When Zr2P3S (P4mm) is calculated with r²SCAN, the bulk modulus is 132 GPa.
When V$_{5}$Ge$_{3}$ (P6$_{3}$/mcm) is calculated with r²SCAN, with independent particles, the film's extinction coefficient k at 365 nm is 2.41 and the film's refractive index n at 365 nm is 2.77.
When TiMn$_{2}$O$_{6}$ (P$\bar{3}$1m) is calculated with r²SCAN, the theoretical band gap is 1.74 eV.
When LaPdSi2 (Cmcm) is calculated with r²SCAN, the density is 6.35 g/cm³, the energy above competing phases is 16 meV/atom, the cohesive energy is 5.24 eV/atom and the states at Fermi level is 0.37 per eV per atom.
We ran r²SCAN+D4 on Ga$_{2}$La$_{2}$Se (R$\bar{3}$m) and found that its shear modulus is 50 GPa and its Young's modulus is 121 GPa.
When La$_{2}$BaO$_{2}$ (I4/mmm) is calculated with PBEsol, the formation energy is -2.23 eV/atom.
We ran r²SCAN, with independent particles on ZnHf (Pm$\bar{3}$m) and found that its film's extinction coefficient k at 365 nm is 2.57 and its film's refractive index n at 365 nm is 2.23.
In experiments on CdTe (F-43m), the thermal conductivity is 6.3 W/(m K) (cubic, 300 K). We ran Boltzmann equation in r²SCAN+rVV10 on zinc-blende CdTe (F-43m) and found that its share of the lattice thermal conductivity that is tunnelling between modes at 300 K by the Boltzmann equation in r2SCAN is 2.00 %, its ratio of the best direction's lattice thermal conductivity to the worst's at 300 K by the Boltzmann equation in r2SCAN is 1.00, its lattice thermal conductivity in its worst direction at 300 K by the Boltzmann equation in r2SCAN is 5.51 W/(m K), its mean width of the phonons, as a share of their frequency, at 300 K by the Boltzmann equation in r2SCAN is 2.70 % and its mean lattice thermal conductivity at 300 K by the Boltzmann equation in r2SCAN is 5.51 W/(m K).
We ran anisotropic Eliashberg theory in r²SCAN on CdRu$_{3}$Nb$_{2}$ (P4/mmm) and found that its superconducting temperature by anisotropic Eliashberg theory in r2SCAN, with any correction for spin-orbit coupling is 0.0 K.
When Zn$_{2}$SrO$_{3}$ (Immm) is calculated with r²SCAN with the gap of HSE06, with independent particles, the highest principal long-wave refractive index is 1.97 and the energy of the single oscillator that stands for its dispersion is 8.9 eV.
We ran r²SCAN on MnCd$_{4}$Te$_{5}$ (I$\bar{4}$) and found that its density is 5.50 g/cm³, its energy above competing phases is 6 meV/atom and its cohesive energy is 2.46 eV/atom.
We ran PBEsol on Al$_{4}$Fe$_{3}$Mn$_{2}$ (P$\bar{3}$m1) and found that its shear modulus is 68 GPa and its Young's modulus is 179 GPa.
When Bi$_{4}$ThY$_{3}$ (Cmmm) is calculated with the Boltzmann equation for a metal (on r²SCAN's electron-phonon coupling, with PBEsol's spin-orbit correction), the mean free path of electrons at 300 K in r2SCAN, with any correction for spin-orbit coupling is 11.5 nm, the phonon-limited resistivity at 300 K in r2SCAN, with any correction for spin-orbit coupling is 26.32 μΩ cm, the resistivity at 300 K of a square wire 8 nm wide in r2SCAN, with any correction for spin-orbit coupling is 46.8 μΩ cm, the Drude lifetime of the electrons at 300 K is 17.8 fs, the ratio of the highest to the lowest resistivity by direction in r2SCAN, with any correction for spin-orbit coupling is 1.06 and the phonon-limited resistivity at 300 K along the best direction in r2SCAN, with any correction for spin-orbit coupling is 25.60 μΩ cm.
Experimentally, BS (R-3m) has a band gap of 3.1 eV (rhombohedral layered r-BS, powder, 300 K, UV-visible absorption spectroscopy). We ran GW (G₀W₀@r²SCAN) on rhombohedral BS and found that its theoretical band gap is 3.44 eV.
When Hf4Se (I-42d) is calculated with r²SCAN, the mean absorption of a small sphere in water from 400 to 700 nm is 12.8 μm² per μm³.
We ran HSEsol, of the electrons alone, at long wavelengths on SnAl$_{4}$S$_{8}$ (R3m) and found that its birefringence is 0.076 and its refractive index is 2.441.
We ran HSE06+D3 on Bi$_{4}$SiS$_{7}$ (P$\bar{3}$m1) and found that its theoretical least direct gap is 0.93 eV, its density is 6.44 g/cm³ and its energy above competing phases is 198 meV/atom.
When Sr2Cu2ZrSe5 (C2/m) is calculated with HSE06, with r²SCAN's spin-orbit correction, the theoretical band gap in the photodiode is 0.71 eV.
When ZnCd$_{2}$Hg$_{2}$Se$_{5}$ (C2) is calculated with r²SCAN+rVV10, the magnetic moment is 0.00 μB/atom.
When In$_{4}$Ba$_{5}$Te$_{4}$S$_{7}$ (Imm2) is calculated with HSE06+D3, the magnetic moment is 0.00 μB/atom.
We ran r²SCAN on Sr$_{2}$GeO$_{4}$ (P$\bar{3}$m1) and found that its volume is 17.2 Å³/atom.
We ran r²SCAN+rVV10 on In$_{3}$CuSe$_{5}$ (P1) and found that its volume is 26.7 Å³/atom.
When Sn$_{2}$Mg$_{2}$AsP$_{3}$ (C2) (gap: own, wavelength: 1550, thickness: 500) is calculated with r²SCAN, the theoretical height of the onset of absorption above the band gap is 0.10 eV, the theoretical Kane energy of the transition across the least direct gap is 3.66 eV, the refractive index at 1550 nm is 2.89 and the birefringence at 1550 nm is 0.042.
Experimentally, Pt5Se4 (P21/c) has a formation enthalpy of -265.4 kJ/mol (298 K). We ran r²SCAN on luberoite (Pt$_{5}$Se$_{4}$) and found that its formation energy is -0.38 eV/atom.